First-principles data

1. Li2WO3(TeO3) (space group P21/c): r2SCANh formation energy per atom -2.0 eV/atom
2. strontium tetraborate (SrB4O7) (space group Pmn2_1, No. 31): vdW-DF2 a-axis length 10.901 Å, lattice parameter b 4.511 Å, unit-cell parameter c 4.327 Å [experiment: a = 10.706, b = 4.431, c = 4.237 Å (diffraction, on the paper's own axes)]
3. skutterudite CeP12Ru4, using the r²SCAN-relaxed structure: r2SCAN0 calculated Eg (direct) 0.83 eV [experiment: optical gap 0.2 eV (filled skutterudite, optical)]
4. BaSn5 (space group P6/mmm, No. 191): vdW-DF3-opt2 volume 30 Å^3/atom
5. tetragonal calcium tungstate: LAK K0 89 GPa [experiment: bulk modulus 74 GPa (scheelite, powder, ADXRD in diamond-anvil cell)]
6. delafossite CuInO2 (space group R-3m): HSE06 (remark: the highest of several in any direction) LO phonon frequency at Γ 721 1/cm
7. bismuthinite (bismuth(III) sulfide), geometry: r2SCAN-rVV10: HSE06 calculated energy gap 2.0 eV [experiment: band gap 1.3 eV (orthorhombic)]
8. B3Ba6BiS12 (space group P2_1/c, No. 14), geometry: r2SCAN-rVV10: PBE0 calculated Eg (direct) 4.17 eV
9. ISSc (space group Pmmn, No. 59): LAK volume 31 Å^3/atom
10. skutterudite rhodium triarsenide: r2SCANh formation energy per atom -0.6 eV/atom
11. ferrosilite (ferrous metasilicate) (space group Pbca, No. 61): r2SCAN+D4 spin moment at the Fe site 3.46 μB
12. D023 zirconium trialuminide: GGA-PBE formation energy per atom -0.5 eV/atom [experiment: formation enthalpy -206.4 kJ/mol (D023 tetragonal (tI16), 298 K, solution calorimetry in liquid Al)]
13. monoclinic dicopper tin trisulfide: HSEsol calculated Eg (direct) 0.74 eV
14. OsO4 (space group C2/c): GGA-PBE volume 22 Å^3/atom [experiment: OsO4 (C2): volume 16.43 Å³/atom (diffraction)]
15. anatase titanium dioxide: r2SCAN+rVV10 a-axis length 3.776 Å, unit-cell parameter c 9.529 Å [experiment: a = 3.776, c = 9.486 Å (anatase)]
16. chalcopyrite-type zinc germanium phosphide: HSEsol calculated Eg (direct) 1.91 eV [experiment: smallest direct gap 2.39 eV (300 K, reflectance spectra)]